Simulation summary

crystal  space group  system  functional  remark  result  lab value
anhydrite (CaSO4)  Cmcm  -  r2SCAN0  -  formation enthalpy -2.44 eV per atom  formation enthalpy = -1434.1 kJ/mol (298 K, insoluble form)
VZn6  R-3  (3-1-21) surface  r2SCAN+rVV10  -  surface formation energy 1.08 J/m²  -
hexagonal Ca1 Ge1 P3 Rh6  P-6m2  -  r2SCAN meta-GGA  -  rigidity modulus 60 GPa; tensile modulus 163 GPa  -
Zr4PdCu3  Pmm2  (111) surface  r2SCAN meta-GGA  -  surface formation energy 1.63 J/m²  -
hexagonal Zn2V3O8 (zinc vanadium oxide)  P6_3mc  -  r2SCAN+U  -  density ρ 4.99 g/cm3; energy relative to competing phases 35 meV per atom  -
chalcopyrite CuGaS2  -  -  HSE06+D3  -  formation enthalpy -0.73 eV per atom  -
MgCd2ZnO4  Imma  -  a search for surface states (r2SCAN+rVV10)  may differ on a face or cut of like energy  surface band gap (semilocal DFT) 0.91 eV  -
monoclinic Ca1 Ga1 La1 O6 Ti1  Pc  -  r2SCAN+U  -  bulk modulus B0 189 GPa  -
Cs2HoF5  Pnma  -  r2SCAN+rVV10  -  mean atomic volume 19.5 Å^3/atom  -
alpha-SrSiO3  -  -  r2SCAN+rVV10, with faces that a learned potential relaxed and DFT didn't  -  E_f (5 nm NP, from slabs relaxed by MLIP, not DFT) -3.197 eV per atom  -
cavoite (CaV3O7)  -  -  r2SCAN+U  -  bulk modulus B0 59 GPa  -
monoclinic Ba2Nb2O7 (barium niobium oxide)  C2/m  (010) facet  r2SCAN meta-GGA  -  surface formation energy 0.48 J/m²  -
(101) monoclinic Ag3 As1 S2 Te2 surface  C2  -  r2SCAN+rVV10  -  semilocal EA 4.70 eV; IE (semilocal DFT) 5.33 eV  -
cubic Nb2Ir6B (niobium iridium boride)  Fm-3m  (311) facet  r2SCAN meta-GGA  -  surface formation energy 2.38 J/m²  -
triclinic F36 Mn1 Mo3 O4 Sb4  P1  -  r2SCAN+U+rVV10  -  bulk modulus B0 17 GPa  -
monoclinic B4 Cs2 O9 Si1  C2  -  HSE06 hybrid DFT  -  theoretical E_gap 6.44 eV  -
orthorhombic Ca2Ga2O5 (calcium gallium oxide)  Pbca  -  HSE06 hybrid DFT  -  theoretical lowest direct bandgap 4.94 eV  -
ScC  Pnma  (112) surface  r2SCAN meta-GGA  -  surface formation energy 1.74 J/m²  -
rhombohedral intermetallic Li4Pd3Ga  R3m  -  r2SCAN meta-GGA  -  density ρ 6.40 g/cm3; energy relative to competing phases 9 meV per atom; cohesive energy Ec 3.17 eV per atom; total DOS at the Fermi energy 0.31 per eV per atom  -
monoclinic Ba2Ag2Te3 (barium silver telluride)  C2/m  -  HSE06 hybrid DFT  -  theoretical E_gap 1.98 eV  -
tetragonal AgIn5Se8 (silver indium selenide)  P-42m  -  G0W0 with spin-orbit coupling  -  theoretical E_gap 1.35 eV  band gap = 1.1 eV (polycrystal, UV-vis absorption edge)
(010) monoclinic Cd1 Cu2 S1 Si1 Te3 surface  Cm  -  r2SCAN+rVV10  -  surface formation energy 0.62 J/m²  -
monoclinic Ca1 Na1 O6 Ta1 Ti1  Pc  -  r2SCAN meta-GGA  -  bulk modulus B0 161 GPa  -
orthorhombic NbRuP (niobium ruthenium phosphide)  Pnma  (013) facet  r2SCAN meta-GGA  -  surface formation energy 2.32 J/m²  -